RbLaSe2 in R-3m, rhombohedral, temperature: 300 by Boltzmann equation in r2SCAN+rVV10 -> average lattice thermal conductivity at 300 K (r2SCAN+rVV10) 3.10 W/mK, lattice thermal conductivity along the least conductive direction at 300 K (BTE, r2SCAN) 1.92 W/mK, max-to-min anisotropy ratio of the phonon thermal conductivity at 300 K from r²SCAN BTE calculations 1.93, r2SCAN BTE mode-averaged phonon linewidth normalized by frequency at 300 K 1.3 %, fractional contribution of intermode tunnelling to κph at T = 300 K from the phonon Boltzmann equation in r2SCAN 2 %
CaMg2Sb2 in P-3m1 by Boltzmann equation in r2SCAN+rVV10 -> average lattice thermal conductivity at 300 K (r2SCAN+rVV10) 5.89 W/mK; vs experiment: thermal conductivity 4.55 W/(m K) (polycrystal, 295 K, laser flash)